Computed values

Within r²SCAN, ordered Hf<sub>0.5</sub>Zr<sub>0.5</sub>NiSi<sub>2</sub> [P4mm] (at 6 GPa) is found to have a lattice parameter along the a axis of 3.635 Å, a lattice parameter c of 8.724 Å, a volumetric mass density of 7.195 g cm⁻³, a mean nearest-neighbour distance of 2.461 Å, a minimum first-shell distance around Zr of 2.738 Å and a distance from Zr to its farthest first-shell neighbor of 2.938 Å. Within GGA-PBEsol, gamma-CuTi-type AgTi (+0.8% uniaxial strain along [110]) is found to have an electronic density of states near the Fermi level (within about 0.2 eV) of 0.462 states/eV per atom, an E(ε) − E(0) of 0.213 meV atom⁻¹ and a longitudinal stress in uniaxial tension (+) or compression (−) of 0.570 GPa. Within r²SCAN, the strontium iron oxide Sr<sub>3</sub>Fe<sub>2</sub>O<sub>5</sub> [Cmmm] is found to have a net magnetic moment μ of 0.75 μB/atom. Within LDA, Hf2MnNi2 [Immm] is found to have a net magnetic moment μ of 0.59 μB/atom. Cd6OTe5 [P3m1] was studied in r²SCAN, where its mean atomic volume equals 32.0 Å³ per atom. Within GGA-PBEsol, the yttrium ruthenium oxide YRuO<sub>3</sub> [Pnma] is found to have an electronic density of states near the Fermi level (within about 0.4 eV) of 0.579 states/eV per atom, a spin polarization near E<sub>F</sub> of -30.25 % and a maximum site-projected spin moment of 0.687 μB. In the lab, it shows an ordered moment of 0.33 μB (for Ru, 1.7 K, neutron powder diffraction). Within HSE06+D3, C7H8N4S [P21] is found to have a lattice parameter along the a axis of 4.417 Å, a lattice constant b of 5.316 Å, a lattice parameter c of 17.35 Å, a volumetric mass density of 1.473 g cm⁻³, a mean nearest-neighbour distance of 1.188 Å and a lattice angle β of the conventional cell of 93.64 degrees. gray arsenic [R-3m] (+4.5% uniaxial strain along [11-20]) was studied in r2SCAN+rVV10, where its mean atomic volume equals 22.1 Å³ per atom. Experiment gives unstrained As (R-3m) a volume of 21.52 Å³/atom (299 K, diffraction). Within r²SCAN, Ag2CuSnSe4 [I-4] is found to have a lattice parameter along the a axis of 5.957 Å, a lattice parameter c of 11.48 Å, a volumetric mass density of 5.821 g cm⁻³ and a mean nearest-neighbour distance of 2.470 Å. Within r2SCAN+D3(BJ), C22H16N2 [P21/c] (at 1 GPa) is found to have a mean atomic volume of 9.1 Å³ per atom. Measurements on C22H16N2 (P21/c) at ambient pressure find a volume of 10.29 Å³/atom (120 K, diffraction). PtBiSe [Pmn21] was studied in GGA-PBEsol, where its electronic density of states near the Fermi level (within about 0.2 eV) equals 0.534 states/eV per atom, its polycrystalline shear modulus in the Voigt-Reuss-Hill approximation equals 29.61 GPa, its VRH Young's modulus equals 81.18 GPa, its VRH Poisson's ratio equals 0.371, its speed of sound (longitudinal, polycrystalline) equals 3.543 km s⁻¹ and its polycrystalline transverse sound velocity equals 1.606 km s⁻¹. Within LDA, O<sub>8</sub>Pb<sub>3</sub>Sb<sub>2</sub> [C2/m] (-3% biaxial strain in the (001) plane) is found to have a directionally averaged hole effective mass (harmonic mean) of 1.373 mₑ.